DFT results

DFT-r2SCAN predicts that Sr2YPd4Ge3 [P-4m2] has a 4d-projected local density of states at the Fermi level per eV per strontium atom of 0.39, a 4d-projected local density of states at the Fermi level per eV per yttrium atom of 0.53, a 4d-projected local density of states at the Fermi level per eV per palladium atom of 0.24, a 4s-projected local density of states at the Fermi level per eV per germanium atom of 0.045 and a 4p-projected local density of states at the Fermi level per eV per germanium atom of 0.50.
DFT-r2SCAN gives orthorhombic Mn1 Mo5 [Cmmm, orthorhombic] an E$_{f}$ of 0.1 eV/atom.
DFT-r2SCAN predicts that monoclinic Nb1 O6 Sr2 Zn1 [P2$_{1}$/c, monoclinic] has an average atomic basin volume of strontium from Bader analysis of 15.8 Å³, an average atomic basin volume of zinc from Bader analysis of 7.9 Å³, an average atomic basin volume of niobium from Bader analysis of 8.7 Å³ and an average atomic basin volume of oxygen from Bader analysis of 12.9 Å³.
DFT-r2SCAN gives orthorhombic Ag1 La4 Pt3 [Pmm2, orthorhombic] a density of states at the Fermi level of 0.79 per eV per atom.
DFT-r2SCAN predicts that tetragonal Al2 Nb1 Zr2 [P4/mbm, tetragonal] has a closest Al–Al contact distance of 2.56 Å, a nearest-neighbour Zr–Al distance of 2.76 Å and a nearest-neighbour Nb–Al distance of 2.87 Å.
DFT-r2SCAN predicts that hexagonal Mg4 Y3 [P6$_{3}$/m, hexagonal] has a saturation magnetization of 0.018 T and a spin polarization at the Fermi level of 6 %.
r²SCAN+rVV10 gives Tl6TaCl12 [R-3] a total m$_{s}$ (with SOC) of 0.72 μB per formula unit.
As measured, Cl3 Pu1 (P63/m) has a volume of 24.99 Å³/atom (diffraction). r²SCAN+U gives hexagonal Cl3 Pu1 [P6$_{3}$/m, hexagonal] a V/N of 26 Å3/atom.
DFT-r2SCAN gives rhombohedral Al1 Ca2 Pd3 [R-3m, rhombohedral] a mean Bader charge on calcium atoms of 1.34 e, a mean Bader charge on palladium atoms of -1.30 e and a mean Bader charge on aluminum atoms of 1.23 e.
DFT-HSE06 predicts that triclinic Cl8 Li2 Pb1 Th1 [P-1, triclinic] has a computed E$_{g}$ (direct) of 5.11 eV, a computed band gap including spin-orbit coupling of 4.39 eV and a computed direct band gap with SOC of 4.43 eV.
DFT-HSE06 gives triclinic C$_{18}$H$_{26}$Mo$_{4}$N$_{6}$O$_{14}$ [P-1, triclinic] a computed E$_{g}$ (direct) of 3.83 eV and a computed band gap including spin-orbit coupling of 3.83 eV.
r²SCAN+rVV10 shifted to the HSE06 gap gives tetragonal Cd1 Cs1 P1 [P4/nmm, tetragonal] a refractive index in the long-wavelength limit of 2.79, an ε$_{∞}$ of 7.81, a real part of the complex refractive index at 589 nm of 3.23, a long-wavelength Δn of 0.204, a Δn at 589 nm of 0.349 and an optical absorption edge at 1 μm⁻¹ (direct transitions only) of 1.77 eV.
DFT-r2SCAN gives the 119Sn Mössbauer spectrum of Ca3GaSn3 [C2/m] a ⟨δ⟩ relative to CaSnO$_{3}$ or SnO$_{2}$ of 2.03 mm/s.
r²SCAN+rVV10 gives hexagonal Ba1 Ca1 Te2 [P6$_{3}$/mmc, hexagonal] a V/N of 37 Å3/atom.
r²SCAN+rVV10 gives Ba2LaGaSe5 [P-1] a convex hull distance ΔE$_{hull}$ of 8 meV per atom, a cohesive energy of the solid of 4.76 eV/atom and a mass density of 5.32 g/cm^3.
DFT-r2SCAN predicts that orthorhombic Fe2 Pd3 Pt1 [Cmmm, orthorhombic] has a mean Bader charge on iron atoms of 0.74 e, a mean Bader charge on palladium atoms of -0.31 e and a mean Bader charge on platinum atoms of -0.57 e.